We ran r2SCAN on Tc$_2$Co$_3$Ga (space group Cmmm) and found that its magnetic moment is 1.2 μB/atom.

When a ($\bar{1}$11)-oriented surface of MnPd$_{15}$Se$_{32}$ (space group P$\bar{1}$) is calculated with r2SCAN, the work function φ is 5.2 eV.

When a (112)-oriented surface of tetragonal YSi$_2$ is calculated with r2SCAN+rVV10, the surface formation energy is 0.8 J/m².

When ZnGa$_2$TiN$_4$ (space group I$\bar{4}$2m) is calculated with r2SCAN+rVV10, the formation energy per atom is -0.9 eV per atom.

When NaFeSnO$_4$ (space group Pmc2$_1$) is calculated with HSE06, the formation energy per atom is -1.7 eV per atom.

We ran r2SCANh on NaCa$_{23}$Sn$_4$O$_{32}$ (space group Cmmm) and found that its mean atomic volume is 14 Å³ per atom.

When UCu5In (space group Pnma) is calculated with r2SCAN, the magnetic moment is 0.0 μB/atom.

We ran r2SCAN on Ag$_4$Al$_3$ (space group Immm) and found that its calculated density is 7.44 g/cm³, its decomposition energy (negative if stable) is 11 meV per atom, its cohesive energy per atom is 3.22 eV per atom and its total DOS at the Fermi energy is 0.24 per eV per atom.

When interstitial S in Ba7Bi4O (space group C2/m) is calculated with r2SCAN+rVV10, against HSE06's band edges, the defect acceptor level above the valence band edge is 0.34 eV and the deepest defect transition level, from the nearer of the VBM and CBM is 0.34 eV.

When an isolated Hf solute atom in C49 ZrSi$_2$ is calculated with r2SCAN, the dissolution energy of hafnium is -1.68 eV, the ΔH$_{sol}$(Hf) at saturation is 0.03 eV and the V(cell with one Hf solute) − V(pristine cell) is -1.4 Å³.

We ran HSE06 on TiSnO$_3$ (space group I4/m) and found that its computed bandgap energy is 2.6 eV. In the lab, TiSnO3 (R-3) shows a band gap of 1.82 eV (powder, diffuse reflectance).

When PtSO$_4$ (space group C2/c) is calculated with HSE06, the magnetic moment is 0.0 μB/atom.

When a (10$\bar{1}$1)-oriented surface of Ni$_3$S$_8$ (space group R$\bar{3}$) is calculated with r2SCAN+rVV10, the surface formation energy is 0.6 J/m².

When Zr₁₂C₈N₅ (space group P3m1, trigonal) (ISPIN = 1) is calculated with r2SCAN, the formation energy per atom is -1.2 eV per atom.

We ran rev-vdW-DF2 on SnAsTe$_3$ (space group R3m) and found that its calculated density is 6.44 g/cm³, its decomposition energy (negative if stable) is 30 meV per atom and its total DOS at the Fermi energy is 0.55 per eV per atom.

When substitutional Cl on the Se site (Cl$_{\mathrm{Se}}$) in tetradymite-type Bi$_2$TeSe$_2$ is calculated with a hydrogen-like model (on r2SCAN+rVV10's band mass) (remark: a hydrogen-like estimate), the HSE06 donor charge transition level below the conduction band minimum is 0.00 eV and the HSE06 energy separation between the deepest defect level and the nearest band edge is 0.00 eV.